Q: What does G0W0 from r²SCAN, plus r²SCAN's shift by spin-orbit coupling give for rutile SnO2 (space group P42/mnm) (on the r2SCAN structure)?
A: The calculated band gap is 3.31 eV.
In experiments on it, the band gap is 3.54 eV (rutile, 298 K, direct).

Q: What does HSE06, corrected for spin-orbit coupling give for La4InSbS9 (space group P4_12_12)?
A: The calculated band gap is 3.17 eV.
Experimentally, it has an optical gap of 2.07 eV.

Q: What does HSE06 hybrid DFT give for Zn2Mo3O8 (space group P6_3mc)?
A: The calculated band gap is 3.00 eV.
In the lab, it shows a band gap of 1.75 eV (polar hexagonal A2Mo3O8 (kamiokite type), single crystal, optical transmittance).

Task: estimate the G0W0 from r²SCAN result for RbBa2P5O15 (space group Pc) (on the r2SCAN structure).
Answer: calculated band gap 8.80 eV

Q: What does r²SCAN+D3 give for Sr2CuO2Cl2 (space group I4/mmm)?
A: The calculated band gap is 0.59 eV.
In the lab, Sr2CuO2Cl2 (I4/mmm) shows an optical gap of 2.0 eV (roughly, at the peak of the charge-transfer exciton, at an unstated temperature, from the optical absorption spectrum).

Task: estimate the rev-vdW-DF2 result for double perovskite Sr2CaWO6 (space group P2_1/c).
Answer: calculated band gap 3.14 eV
When it is measured, the optical gap is 3.6 eV (at room temperature, from the onset of optical absorption).

Task: estimate the B3LYP result for Na2Ta4O11 (space group R-3c) (on the r2SCAN structure).
Answer: calculated band gap 5.36 eV
Measurements on Na2Ta4O11 (R-3c) find a band gap of 4.3 eV (powder).

Task: estimate the r²SCAN0 result for K2FeGe3Se8 (space group P2_1).
Answer: calculated band gap 3.31 eV
As measured, K2FeGe3Se8 (P21) has a band gap of 1.95 eV (monoclinic).

Q: What does r²SCAN+D3 give for perovskite KNiF3 (space group Pm-3m)?
A: The calculated band gap is 3.26 eV.
Experiment gives it a band gap of 6.2 eV (cubic perovskite, approximate value).

Task: estimate the HSE06 hybrid DFT result for orthorhombic NaBF4.
Answer: calculated band gap 10.26 eV

Task: estimate the HSE06 hybrid DFT result for HgCl2 (space group Pnma).
Answer: calculated band gap 4.46 eV
In experiments on HgCl2 (Pnma), the band gap is 4.4 eV.

Q: What does vdW-DF-cx give for Sn2Ta2O7 (space group Fd-3m)?
A: The calculated band gap is 1.49 eV.

Task: estimate the CAM-B3LYP result for Y2Mo4O15 (space group P2_1/c) (on the r2SCAN structure).
Answer: calculated band gap 7.96 eV
Experimentally, it has a band gap of 3.5 eV (monoclinic, powder, UV-vis diffuse reflectance).

Q: What does optB88-vdW give for Zn2P2S6 (space group C2/m)?
A: The calculated band gap is 1.85 eV.
As measured, it has an optical gap of 3.3 eV (taking the gap as direct, at room temperature, from a Tauc plot of absorption, on a single crystal).

Q: What does r²SCAN+D3 give for orthorhombic Ca2Ge?
A: The calculated band gap is 0.56 eV.

Task: estimate the HISS result for alpha-InCl (space group P213) (on the r2SCAN+rVV10 structure).
Answer: calculated band gap 2.77 eV